At the r2SCAN+SOC level, Y7TaIr6Au2 (space group I4mm) (close pair) (remark: doubtful: it includes the strain energy of another functional's geometry) shows an interaction energy of the pair (negative for attraction) of -0.705 eV.

Experiment gives bulk YRuO3 (Pnma) a band gap of 0.07 eV (temperature dependence of resistivity). At the PBEsol+DMFT level, the (100) surface plane of YRuO3 (yttrium ruthenium oxide) (space group Pnma, No. 62) (t_film = 5.8 Å) shows a theoretical band gap of 0.00 eV.

According to r2SCAN+SOC, Mn substituting for Si (site 2 of 4) in 8H-SiC (space group P63mc) (12.5% Mn) has a net spin moment of the cell of 2.948 μB, a largest spin moment on one atom of 2.977 μB and a largest orbital moment on one atom, in size of 0.003 μB.

At the r2SCAN+rVV10 level, SrFeRuO6 (space group P312) (remark: doubtful: the gap is so narrow that the bands may be inverted) shows a mean electron effective mass of 3.51 m_e.